DFT results

Task: estimate the MACE-MPA-0 (machine-learned potential) result for ScZr3Sn2 in P-4m2, no. 115.
Answer: ΔEf -0.5 eV atom⁻¹

Task: estimate the HSE result for IrGa in P63/mmc, no. 194 (remark: without LO-TO splitting).
Answer: highest-frequency Γ mode without LO–TO splitting 331 cm-1

Task: estimate the LDA result for CuHg2GaTe3S in P1, no. 1.
Answer: cell volume per atom 27 Å^3/atom

Task: estimate the LMBJ result for Nowotny–Juza lithium zinc phosphide ((111)-plane biaxial strain: -1%).
Answer: calculated Eg 2.0 eV
Measurements on unstrained LiZnP (F-43m) find a band gap of 2.04 eV (optical measurement at room temperature).

Q: What does r²SCAN give for Sn5Ge2Si3 in R3m, no. 160 (pressurized to 3 GPa)?
A: The electronic density of states near the Fermi level (within about 0.2 eV) is 0.129 states/eV per atom.

Q: What does r²SCAN give for KAuICl in R3m?
A: The static dielectric constant ε0 is 4.

Task: estimate the PBEsol+D3(BJ) result for CdBe3SeTe3 in Amm2, no. 38.
Answer: ΔEf -0.3 eV atom⁻¹

Q: What does r²SCAN give for Pd2NiSn in P4/mmm, no. 123?
A: The ΔEf is -0.3 eV atom⁻¹.

Task: estimate the r2SCAN+D3(BJ) result for HfZrS3Te in Cm, no. 8 ((100)-plane biaxial strain: -0.75%).
Answer: unit cell dimension a 14.13 Å, lattice parameter b 3.706 Å, lattice constant c 6.394 Å, calculated density 5.487 g cm⁻³, mean nearest-neighbour (NN) spacing 2.588 Å and minimum distance from S to its nearest neighbors 2.512 Å

Task: estimate the HSE result for SrPdO3 in C2/m, no. 12 ((010)-plane biaxial strain: -1%).
Answer: calculated Eg^dir 3.485 eV

Task: estimate the PET-OMat-S (machine-learned potential) result for KAlH2 in Cmcm.
Answer: lowest q = 0 optical phonon frequency ν_opt (minus sign if imaginary) 91.45 cm-1

Q: What does SevenNet-l3i5 (machine-learned potential) give for MgZn3O4 in P-4m2, no. 115?
A: The ΔEf is -1.7 eV atom⁻¹.

Q: What does DD-PBE0+SOC give for Ga2Al3As5 in I-4m2, no. 119?
A: The calculated Eg is 1.8 eV.

Q: What does GGA-PBEsol give for Ca3LaFe4C4 in I4mm, no. 107 ((100)-plane biaxial strain: -1.5%)?
A: The cell volume per atom is 15 Å^3/atom.

Q: What does GGA-PBEsol give for Ba3La in P4/mmm, no. 123?
A: The cell volume per atom is 50 Å^3/atom.

Q: What does rVV10 give for ZrSn2SSe5 in P3m1, no. 156 (remark: without LO-TO splitting)?
A: The highest-frequency Γ mode without LO–TO splitting is 292 cm-1.

Q: What does DD-RSH-CAM give for InGaAlP3 in P3m1, no. 156 (+1.5% biaxial strain in (0001), no Poisson relaxation)?
A: The calculated Eg^dir is 1.804 eV.

Task: estimate the HSE result for Li2LuBiTe4 in P2/m, no. 10.
Answer: calculated density 6.581 g cm⁻³, mean nearest-neighbour (NN) spacing 3.036 Å, unit cell dimension a 7.476 Å, lattice parameter b 4.323 Å, lattice constant c 7.528 Å and β angle of the conventional unit cell 109.6 degrees

Q: What does GGA-PBEsol give for Sr2Nb2O7 (strontium pyroniobate) in C2/m, no. 12?
A: The ΔEf is -3.0 eV atom⁻¹.

Q: What does r²SCAN give for Cu2CdSiSTe2Se in Cm (+3.6% shear strain between [100] and [010]) (remark: without LO-TO splitting)?
A: The highest-frequency Γ mode without LO–TO splitting is 435 cm-1.

Task: estimate the MS-B86bl result for V2O in P-3m1, no. 164.
Answer: ΔEf -1.1 eV atom⁻¹
In the lab, V2O (monoclinic) shows a formation enthalpy of -458 kJ/mol (298 K).

Task: estimate the PBEsol+D3(BJ) result for CsRbLi4AsP in Pmm2 (remark: without LO-TO splitting).
Answer: highest-frequency Γ mode without LO–TO splitting 479 cm-1

Task: estimate the HSE result for SnGe5C2 in R3m (-1.5% biaxial strain in the (0001) plane).
Answer: calculated Eg 0.0 eV

Q: What does HISS give for PbCdSn2Se4 in P2/m (+0.75% uniaxial strain along [100])?
A: The energy difference ΔE with respect to the unstrained lattice is 0.264 meV per atom and the axial stress under uniaxial loading (tensile positive) is 0.428 GPa.

Q: What does PET-MAD-S 1.6 (machine-learned potential) give for SrCaAu2Zn in Imm2, no. 44 ([001] axis strained uniaxially by +1%) (remark: without LO-TO splitting)?
A: The highest-frequency Γ mode without LO–TO splitting is 157 cm-1.

Task: estimate the GGA-PBEsol result for CdAlAsSe in R3m, no. 160.
Answer: isotropic shear modulus μ (Hill approximation) 26.06 GPa, Hill-averaged Young's modulus 68.49 GPa, elastic modulus C11 99.00 GPa, elastic modulus C12 41.46 GPa and elastic modulus C13 39.00 GPa

Q: What does HSE give for TiZn2Al in P4/mmm, no. 123?
A: The ΔEf is -0.3 eV atom⁻¹.

Q: What does r²SCAN give for Ni2AuIn2 in P3m1?
A: The electronic density of states near the Fermi level (within about 0.2 eV) is 0.502 states/eV per atom, the Drude plasma energy ħω_p averaged over directions is 5.710 eV, the ab-plane unscreened plasma frequency is 6.334 eV, the Drude ħω_p (c-axis component) is 4.190 eV, the ⟨ρλ⟩ (orientational average) is 10.27 10⁻¹⁶ Ω m² and the resistivity–mean free path product in the basal plane is 8.531 10⁻¹⁶ Ω m².

Task: estimate the LDA result for InGaN2 in P3m1, no. 156 ([0001] axis strained uniaxially by -2%).
Answer: calculated Eg 0.4 eV
In the lab, In0.5Ga0.5N (alloy, wurtzite, P63mc) shows a band gap of 1.75 eV (film, 295 K, optical absorption).

Task: estimate the r²SCAN result for Hf4SbC2As in P-6m2, no. 187.
Answer: 300 K lattice-scattering resistivity in the basal plane 42.67 μΩ cm, ρph(300 K) along c 215.2 μΩ cm, λ 0.863 and average distance an electron travels between collisions at 300 K 2.963 nm

Q: What does HSE give for CaO2 in Immm (at 10 GPa)?
A: The calculated Eg is 4.2 eV.

Q: What does r²SCAN give for Rb2Na2TiSe4 in C222, no. 21?
A: The ΔEf is -1.4 eV atom⁻¹.